Simulation summary

Compound; Symmetry; Method; Cell volume per atom [Å³/atom]; lab value
LiInN; P63/mmc; DFT (r2SCAN); 13.2; -
HfCoSn; F-43m, #216; DFT (r2SCAN); 19.0; -
Fe13Ga3; Amm2, #38; DFT (r2SCAN); 12.1; -
Ag2BeSiO4; Pca2_1, #29; DFT (r2SCAN); 11.1; -
CoNiPt2; P4/mmm, #123; DFT (r2SCAN); 13.3; -
Sc4CoNi4Si; P4/m, #83; DFT (r2SCAN); 14.6; -
Bi16Ge2Si10O49; P1; hybrid DFT (HSE06); 14.5; -
LiCa3Fe12Ti16O48; Cm, #8; r2SCAN+U; 10.4; -
cubic dicalcium stannide; Fm-3m, #225; r2SCAN+rVV10; 35.4; -
Ti7O13; C2/m, #12; DFT (r2SCAN); 11.2; Ti7O13 (P-1): volume 10.52 Å³/atom (diffraction)
ordered GeSe0.75S0.25; P6_3mc, #186; r2SCAN+rVV10; 23.1; -
La2AlRuO6; P21/c; DFT (r2SCAN); 11.7; -